DFT results

According to SevenNet-0 (machine-learned potential), cubic HfO3Pb (Pm-3m, #221) has an average volume per atom of 14.4 Å³ per atom. Experimentally, HfO3Pb (Pbam) has a volume of 14.12 Å³/atom (diffraction).
According to hybrid DFT (HSE06), BaCeMn2O6 (P4/mmm, #123) has a magnetic moment of 0.80 Bohr magnetons per atom.
At the DFT (r2SCAN) level, BiInSb2Te6 (C2) (Imm2 order with 42% unlike pairs) (remark: doubtful: it includes the strain energy of another functional's geometry) shows an energy relative to the Imm2 ordering with 67% unlike pairs of -2.423 meV per atom.
According to DFT-PBEsol, AgAlGeS4 (I-4, #82) (-1% uniaxial strain along [001]) has a lattice constant a of 5.621 angstrom, a c-axis lattice parameter of 9.713 angstrom, a ρ_calc of 3.633 g cm⁻³, an average nearest-neighbor distance of 2.280 angstrom, a shortest S nearest-neighbour distance of 2.239 angstrom and a first-shell S bond distance (max.) of 2.495 angstrom.
According to SevenNet-l3i5 (machine-learned potential), A15 AuNb3 (-2.4% biaxial strain in the (001) plane) has an energy relative to the unstrained structure of 19.02 meV per atom and a mean in-plane stress (negative in compression) of -7.226 GPa.
At the TPSS level, Al2LaO6Y (Pmma, #51) (Pmma order with 33% unlike pairs) (remark: doubtful: it includes the strain energy of another functional's geometry) shows a formation energy of -3.43 eV atom⁻¹.
According to HISS+SOC, Ti4AuZn3 (P4/mmm) has a theoretical E_g of 0.00 eV.
At the DFT (r2SCAN) level, LiAgSr2Te2F2 (P-4m2) shows an average volume per atom of 22.5 Å³ per atom.
At the sX-LDA level, PbHfS3 (Pnma) shows a theoretical minimum direct band gap of 1.416 eV.
At the r²SCAN+SOC level, Au2PRbSe4 (I222, #23) (+2.25% biaxial strain in the (001) plane) shows an average volume per atom of 30.5 Å³ per atom.
According to DFT-PBEsol, Cr2PdTe4 (C2/m, #12) (remark: not the ground state) has a mean distance between the chromium site and the 6 closest atoms of 2.694 angstrom.
At the DFT (LDA) level, CaCd2P2 (P-3m1, #164) shows an average volume per atom of 20.9 Å³ per atom. As measured, CaCd2P2 (P-3m1) has a volume of 22.28 Å³/atom (diffraction).
According to Stillinger-Weber (force field), Hg7S2Se2Te3 (R3m, #160) has a compression modulus of 49 GPa.
According to evGW0@r²SCAN, Bi4Co3IrTi4 (P-43m, #215) has a photon energy at which the absorption coefficient reaches 10 μm⁻¹ of 2.203 eV, a reflectivity at 589 nm of 50.34 %, an optical constant n at 589 nm of 5.877, an absorption index k at 589 nm of 0.215, an optical constant n at 193 nm of 1.624 and an absorption index k at 193 nm of 2.544.
At the MACE-MPA-0 (machine-learned potential) level, CaZn5O6 (P3m1) shows a compression modulus of 112 GPa.
According to WC, Pb4S5Zn (I4, #79) (on the lattice of Pb4CdS5) has a theoretical E_g of 1.12 eV.